At the SevenNet-0 (machine-learned potential) level, MgTaAg6 [P4/mmm] shows an E_f of 0.1 eV atom⁻¹.
At the PET-OMAD-S (machine-learned potential) level, TaNbSn2Se6Te2 [P3m1] (remark: doubtful: it includes the strain energy of another functional's geometry) shows an E_f of -0.4 eV atom⁻¹.
At the r2SCAN+rVV10 level, Ni5AgSe [P4/mmm] shows an E_f of 0.1 eV atom⁻¹.
According to LDA, K2PdS2 [Cmc21] (remark: doubtful: it includes the strain energy of another functional's geometry) has an E_f of -1.0 eV atom⁻¹.
At the GGA-PBEsol level, Au5In [P-62m] shows an E_f of -0.1 eV atom⁻¹.
According to GGA-PBEsol, Na2BrI [P4/mmm] has an E_f of -1.5 eV atom⁻¹.
At the GGA-PBEsol level, SrPdIn [P-62m] shows an E_f of -0.6 eV atom⁻¹.
According to GGA-PBEsol, Ta2Al3Ti2 [R-3m] has an E_f of -0.1 eV atom⁻¹.
At the HSE level, CsKNb2O6 [Amm2] shows an E_f of -2.5 eV atom⁻¹.
At the r²SCAN level, Y3HfN4 [Cmmm] shows an E_f of -2.0 eV atom⁻¹.
At the HSE level, InGaAs2 [Imma] (remark: doubtful: it includes the strain energy of another functional's geometry) shows an E_f of 0.0 eV atom⁻¹.
At the MACE-MPA-0 (machine-learned potential) level, Cs2NaTa3O9 [P-3m1] shows an E_f of -2.6 eV atom⁻¹.
According to r2SCAN+rVV10, Cr3Pd [Pm-3n] has an E_f of 0.5 eV atom⁻¹.
At the GGA-PBEsol level, Ru2VCr2N5 [R3m] (remark: doubtful) shows an E_f of -0.2 eV atom⁻¹.
Experiment gives TiS2 (P-3m1) a formation enthalpy of -407 kJ/mol (powder, thermochemical tables of Kubaschewski et al.). According to r2SCAN+D3(BJ), 1T-TiS2 [P-3m1] has an E_f of -1.6 eV atom⁻¹.
According to HSE06+D3(BJ), TiSn3SSe7 [P3m1] (remark: doubtful: it includes the strain energy of another functional's geometry) has an E_f of -0.6 eV atom⁻¹.
At the PET-OMAD-S+D3(BJ) (machine-learned potential) level, indium selenide bromide [P63mc] shows an E_f of -0.7 eV atom⁻¹.
According to PET-OMAD-S (machine-learned potential), Sc2InGa2N5 [I4mm] has an E_f of -0.8 eV atom⁻¹.
At the TM level, Ba2LaBiO6 [R-3] shows an E_f of -2.5 eV atom⁻¹.
According to WC, Ag2PdAu9 [C2/m] (remark: doubtful: it includes the strain energy of another functional's geometry) has an E_f of -0.1 eV atom⁻¹.
At the LDA level, RuMn [P4/mmm] shows an E_f of 0.1 eV atom⁻¹.
According to GGA-PBEsol, MgZn4Se4Te [Imm2] has an E_f of -0.7 eV atom⁻¹.
According to HSE, NaLuRhSb [P-43m] (remark: doubtful: it includes the strain energy of another functional's geometry) has an E_f of -0.6 eV atom⁻¹.
At the PET-MAD-S 1.6 (machine-learned potential) level, Sc2AsSe [Pmmn] shows an E_f of -1.8 eV atom⁻¹.
According to GGA-PBEsol, Ga5Al3As8 [R3m] (R3m ordering, 38% unlike pairs) has an E_f of -0.4 eV atom⁻¹.
According to r²SCAN, W3TaS6Te2 [Imm2] (remark: doubtful: it includes the strain energy of another functional's geometry) has an E_f of -0.8 eV atom⁻¹.
At the MACE-MPA-0 (machine-learned potential) level, C14 PuOs2 shows an E_f of -0.2 eV atom⁻¹.
At the r2SCAN+D3(BJ) level, MgHg5Se6 [R32] (remark: doubtful: it includes the strain energy of another functional's geometry) shows an E_f of -0.3 eV atom⁻¹.
At the r²SCAN level, ScAlSi2 [P-3m1] shows an E_f of -0.4 eV atom⁻¹.
At the MS-PBEl level, ScTi3P2 [I4mm] shows an E_f of -1.1 eV atom⁻¹.
According to GGA-PBEsol, K2SF2Cl4 [I4/mmm] has an E_f of -1.4 eV atom⁻¹.
At the SCAN level, In2Ga3As4Sb [I-4m2] (remark: doubtful: it includes the strain energy of another functional's geometry) shows an E_f of -0.3 eV atom⁻¹.